Simulation summary

| Compound | Symmetry | System | Functional | Remark | Result | measured |
|---|---|---|---|---|---|---|
| Sc5AsTe5 | C2/m | - | r²SCAN | - | V/N 26.4 Å³ per atom | - |
| Fe5Co4 | I4/mmm | (100) facet, t_film = 8.4 Å | r²SCAN | - | E_vac − EF 3.87 eV | - |
| Ba2Pt2Al | R-3m | - | HSE06 | doubtful: it includes the strain energy of another functional's geometry | ΔHf -0.87 eV atom⁻¹ | - |
| Hf2NiC | Cmcm | (110) facet, t_film = 16.4 Å | HISS | - | D(E) averaged from about 0.2 eV below to about 0.2 eV above EF 0.345 states/eV per atom | - |
| ZrTaSi | P4/nmm | - | HSE06 | - | D(E) averaged from about 0.4 eV below to about 0.4 eV above EF 0.340 states/eV per atom | - |
| Zr6RuBi2 | P31m | Hf dopant on a Zr site (14-fold site), substituted fraction x = 1/18 | r²SCAN | - | substitution energy 0.08 eV | - |
| PbN3Br | Pnma | (010) facet, t_film = 8.4 Å | PBEsol | - | specific surface energy 0.15 J m-2 | - |
| TaNb4CN4 | I4mm | neutral missing N atom (site 4 of 4), 50-atom simulation cell | PBEsol | doubtful: the average over energy may be far from the value at the Fermi level itself, and can even change the other way | D(E) averaged from about 0.4 eV below to about 0.4 eV above EF 0.395 states/eV per atom | - |
| In2Ga4PSb5 | P3m1 | - | HISS | - | calculated HOMO-LUMO energy gap ΔEHL 0.000 eV | - |
| Ta2Co3Si | P6_3/mmc | (10-10) facet, t_film = 4.2 Å | PBEsol | - | E_vac − EF 4.29 eV | - |
| Zr2Ir | I4/mcm | - | LDA | - | calculated energy band gap 0.00 eV | band gap 0 eV (a metal, no gap) |
| FrCuO | Cmcm | (100) facet, t_film = 12.2 Å | HSE06 | - | nearest-neighbor distance averaged over all atoms 2.207 angstrom; separation of the film's two opposite outermost atomic planes 9.229 angstrom; min. internuclear distance 1.820 angstrom | - |
| Ta3S2 | I4/mmm | - | r2SCAN+D3(BJ) | - | V/N 17.0 Å³ per atom | Ta3S2 (Aem2): volume 18.05 Å³/atom (diffraction) |
| WCo2Ni | I-4m2 | (100) facet, t_film = 3.5 Å | PBEsol+SOC | - | net magnetic moment μ 0.70 μB per atom | - |
| Ti3Cu2Al4 | C2/m | (001) facet, t_film = 13.5 Å | optB88-vdW | doubtful: it includes the strain energy of another functional's geometry | specific surface energy 1.68 J m-2 | - |
| IrCo7 | R-3m | (11-20) facet, t_film = 3.8 Å | r²SCAN | doubtful: the cell isn't fully relaxed | E_vac − EF 4.43 eV | - |
| WPd3Cu2 | P4/mmm | (110) facet, t_film = 3.9 Å | PBEsol | - | E_vac − EF 4.94 eV | - |
| Hg7STe6 | I-4m2 | Sb dopant on a Hg site (site 4 of 4), substituted fraction x = 1/14 | HSE06 | doubtful | substitution energy 1.92 eV | - |
| Cr2MoVO6 | R3 | neutral vanadium antisite on the Cr site (site 1 of 2), 40-atom simulation cell | PBEsol | - | mean outward relaxation of the nearest neighbours around the defect 0.021 angstrom; largest atomic shift in the host crystal 0.029 angstrom | - |
| Ga5Al3N7P | P3m1 | Fe dopant on a Ga site (site 2 of 5), doped with 20% iron | r²SCAN | - | cell length a 3.219 angstrom; c-axis lattice parameter 21.41 angstrom; ⟨d⟩ from the doped site to its 4 NNs 1.995 angstrom; volume change per atom -0.219 % | - |
| Ti2GeO6 | P42/mnm | Hf substituting for Ti, 1 in 8 | HSE06 | - | substitution energy -0.82 eV | - |
| ordered W0.75Mo0.25C | Imm2 | - | PET-OMat-S (machine-learned potential) | - | ΔHf -0.19 eV atom⁻¹ | - |
| Hf2TiV2N5 | R3m | - | PBEsol | - | D(E) averaged from about 0.4 eV below to about 0.4 eV above EF 0.539 states/eV per atom | - |
| TiMoTe4 | P-3m1 | I dopant on a Te site (site 1 of 4), substituted fraction x = 1/24 | HSE06 | - | D(E) averaged from about 0.4 eV below to about 0.4 eV above EF 0.202 states/eV per atom | - |
| Sr2Ca2Bi2S | I4/mmm | (100) facet, t_film = 5.2 Å | HSE12 | - | calculated minimum direct energy gap 1.684 eV | - |
| NbRh | Pmma | (001) facet, t_film = 9.6 Å | r²SCAN | doubtful | E_vac − EF 4.06 eV | - |
| K3WO3F3 | R3 | S dopant on an O site, substituted fraction x = 1/9 | HSE06 | - | cell length a 6.275 angstrom; c-axis lattice parameter 15.83 angstrom; mean dopant–nearest-neighbour distance 2.257 angstrom; volume change per atom 3.866 % | - |
| GdScGe | I4/mmm | (100) facet, t_film = 6.3 Å | HSE06 | - | calculated energy band gap 0.00 eV | - |
| AlB2P2As | I-4m2 | (100) facet, t_film = 3.4 Å | HSE06 | - | electron affinity χ 3.56 eV | - |
| PbSn2S2Se | Cmc2_1 | (110) facet, t_film = 5.7 Å | HSE06 | - | calculated minimum direct energy gap 2.454 eV | - |
| ordered Sr0.25Ca0.75Ag | Pmm2 | neutral Sr antisite on the Ca site (site 3 of 3), 32-atom simulation cell | r²SCAN | - | mean outward relaxation of the nearest neighbours around the defect 0.048 angstrom; largest atomic shift in the host crystal 0.056 angstrom | - |
| AlNbO4 | I4_1md | - | r²SCAN | - | effective mass of electrons 2.00 m_e | - |